Simulation summary

crystal  symmetry  theory  result  expt.
nadorite (PbSbO$_2$Cl)  -  r2SCAN meta-GGA  total magnetic moment per atom 0.00 μB per atom  -
cubic ScMgCd$_2$  Fm$\bar{3}$m  phonons alone in PBEsol, at 300 K  electron mean free path at 300 K 14.1 nm  -
trigonal LiNbWO$_6$  P3  GGA-PBEsol  V/N 10.8 Å³ per atom  LiNbWO6 (P-421m): volume 11.29 Å³/atom (diffraction)
cubic ZrSn  Fm$\bar{3}$m  r2SCAN+rVV10  V/N 24.7 Å³ per atom  -
orthorhombic SrCuScS$_3$  Cmcm  GLLB-SC  calculated ΔE$_g$ (smallest vertical gap minus band gap, GLLB-SC) 0.21 eV  -
trigonal CsCu$_3$S$_2$  P$\bar{3}$m1  r2SCAN+rVV10  CBM effective mass 0.45 mₑ  -
hexagonal Ta$_3$GaB$_4$  P$\bar{6}$m2  r2SCAN meta-GGA  V/N 11.1 Å³ per atom  -
trigonal In$_4$Nb$_2$O$_7$  P$\bar{3}$m1  r2SCAN meta-GGA  CBM effective mass 0.44 mₑ  -
elpasolite CLLC  -  GGA-PBEsol  formation energy from the elements -2.21 eV/atom  -
Sc2TaMoC4  R-3m  r2SCAN meta-GGA  total magnetic moment per atom 0.00 μB per atom  -
cubic ScTaOs$_2$  Fm$\bar{3}$m  phonons alone in r2SCAN, at 300 K  electron λ$_{mfp}$ (300 K, r2SCAN) 115.1 nm  -
MoIrSi  Pnma  r2SCAN meta-GGA  largest atomic magnetic moment 0.61 μ_B; saturation magnetization 0.00 T; modulus of the electron spin polarization P(E$_F$) 0.0 %; energy of the lowest non-ferromagnetic order relative to the ferromagnetic state -10 meV per magnetic atom  -
triclinic Ag$_2$InRhF$_8$  P$\bar{1}$  HSE06 hybrid DFT  calculated bandgap energy 3.20 eV  -
TiO  P-62m  r2SCAN meta-GGA  spin polarization of the current (negative for minority spin) 0.0 %; lowest plasma frequency ω$_p$ along any direction 1.90 eV; maximum plasma frequency over all directions 1.97 eV; product of bulk resistivity and electron mean free path 54.1 10⁻¹⁶ Ω m²; (ρλ)_min (best transport axis) 52.9 10⁻¹⁶ Ω m²; ρλ along the worst axis 56.8 10⁻¹⁶ Ω m²  -
orthorhombic CsAu$_3$  Pmmm  r2SCAN meta-GGA  density ρ 8.95 g cm⁻³; atomization energy per atom 2.87 eV/atom; density of states at the Fermi energy 0.217 per eV per atom  -
LiBi2TaO6  R3  r2SCAN meta-GGA  V/N 13.3 Å³ per atom  -
cubic Fe$_3$NiN  Pm$\bar{3}$m  r2SCAN meta-GGA  lowest plasma frequency ω$_p$ along any direction 3.66 eV; maximum plasma frequency over all directions 3.66 eV; v$_F$ (rms) 2.76 10⁵ m/s; product of bulk resistivity and electron mean free path 11.1 10⁻¹⁶ Ω m²; (ρλ)_min (best transport axis) 11.1 10⁻¹⁶ Ω m²; ρλ along the worst axis 11.1 10⁻¹⁶ Ω m²  -
hexagonal Sc$_6$RuSb$_2$  P$\bar{6}$2m  GGA-PBE  formation energy from the elements -0.68 eV/atom  -
orthorhombic K$_2$Te$_2$ (potassium ditelluride)  Immm  r2SCAN+rVV10  total magnetic moment per atom 0.00 μB per atom  -
cubic ThTe (thorium monotelluride)  Pm$\bar{3}$m  r2SCAN+rVV10  V/N 28.6 Å³ per atom  volume 28.27 Å³/atom (diffraction)
antiperovskite Ca$_3$SnO  -  HSE06 hybrid DFT  total magnetic moment per atom 0.00 μB per atom  -
DyPt2Ga3  P6/mmm  r2SCAN meta-GGA  V/N 17.4 Å³ per atom  -
orthorhombic RuPd$_2$  Immm  GGA-PBEsol  density ρ 12.34 g cm⁻³; density of states at the Fermi energy 1.84 per eV per atom  -
cubic NaMgRhH$_6$  F$\bar{4}$3m  r2SCAN meta-GGA  total magnetic moment per atom 0.00 μB per atom  -